Simulation summary

r2SCAN predicts that Ta2Cr2C3 in #12 has a modulus of rigidity (G) of 156 GPa and a Young's modulus E of 379 GPa.
r2SCAN gives V2Mn3Ga in Cmmm a calculated density of 6.80 g cm⁻³, a decomposition energy (negative if stable) of 3 meV per atom, an atomisation energy per atom of 3.93 eV per atom and a density of states at the Fermi energy of 0.40 per eV per atom.
r2SCAN gives Cr2C in #60 a largest atom-resolved magnetic moment of 1.88 μ_B, a saturation magnetization of 0.00 T, an abs(P(EF)) of 0.00 % and a ferromagnetic stabilization energy relative to the lowest competing magnetic order of -103 meV per magnetic atom.
r2SCAN predicts that BaNd2Mn2O7 in #139 (remark: 4f moments left out; the magnetic order is undecided) has a magnetization M of 0.67 μ_B/atom.
r2SCAN gives a BeAlH5(101) slab in #4 a specific surface energy of 0.29 J/m2.
r2SCAN predicts that GaV2MoO6 in #146 has a mean atomic volume of 10.3 Å³/atom.
r2SCAN predicts that Ti3Rh2Al in #227 has a mean atomic volume of 15.6 Å³/atom.
r2SCAN predicts that TiTaSi in #69 has an incompressibility of 189 GPa.
r2SCAN predicts that LaVGe3 in P63/mmc has a heat of formation of -0.64 eV per atom.
r2SCAN gives a CaNi4P3(102) slab in #123 (treated as non-magnetic) a WF of 3.97 eV.
r2SCAN+rVV10 gives Ba2SiSe3S in P21/m a magnetization M of 0.00 μ_B/atom.
HSE06 gives TaVO4 in #109 a calculated smallest direct gap of 2.85 eV, a calculated density of 7.42 g cm⁻³ and a decomposition energy (negative if stable) of -39 meV per atom.
HSE06 gives ZrP2O7 in #58 a mean atomic volume of 15.6 Å³/atom. Experimentally, ZrP2O7 (Pbca) has a volume of 14.01 Å³/atom (diffraction).
r2SCAN predicts that a FeAu3(111) slab in #123 has a specific surface energy of 0.95 J/m2.
r2SCAN gives a Mn2Pd3CuIn2(0001) slab in #160 a specific surface energy of 1.36 J/m2.
the RPA on a second structure type (on r2SCAN's orbitals) predicts that KScO2 in #166 has a relative energy of the chalcopyrite polymorph in the random-phase approximation of 124 meV per atom and an absolute energy difference with respect to the chalcopyrite polymorph in the random-phase approximation of 124 meV per atom.
r2SCAN+U+rVV10 fit to orders, Monte Carlo predicts that brucite-type Fe(OH)2 (transition: Néel) has a T_N from exchange constants fitted to spin-configuration energies of 20 K. When it is measured, the Néel temperature is 34 K.
r2SCAN gives Ca7Hf(BO3)6 in R-3 a calculated density of 3.43 g cm⁻³, a decomposition energy (negative if stable) of 15 meV per atom and an atomisation energy per atom of 6.56 eV per atom.
r2SCAN gives coesite (SiO2) in C2/c a modulus of rigidity (G) of 62 GPa and a Young's modulus E of 156 GPa. In experiments on it, the shear modulus is 61.6 GPa (coesite, 298 K, Voigt-Reuss-Hill average) and the Young's modulus is 157.06 GPa (coesite, 298 K, isotropic aggregate average from single-crystal elastic constants).
r2SCAN gives the (011) surface of orthorhombic Fe3B in Pnma a specific surface energy of 2.60 J/m2.
PBEsol predicts that LiFeAlH6 in #173 has a calculated density of 2.45 g cm⁻³ and a decomposition energy (negative if stable) of -55 meV per atom.
the RPA on formation and cohesion (on r2SCAN's orbitals) predicts that CoSeS in #198 (remark: from ferromagnetic hcp Co) has a formation energy in the random phase approximation of -0.35 eV per atom.
r2SCAN+rVV10 predicts that a SeI3(100) slab in #12 has a specific surface energy of 0.14 J/m2.
revTPSS gives CaNi2As2 in #139 a calculated density of 6.36 g cm⁻³ and a density of states at the Fermi energy of 0.48 per eV per atom.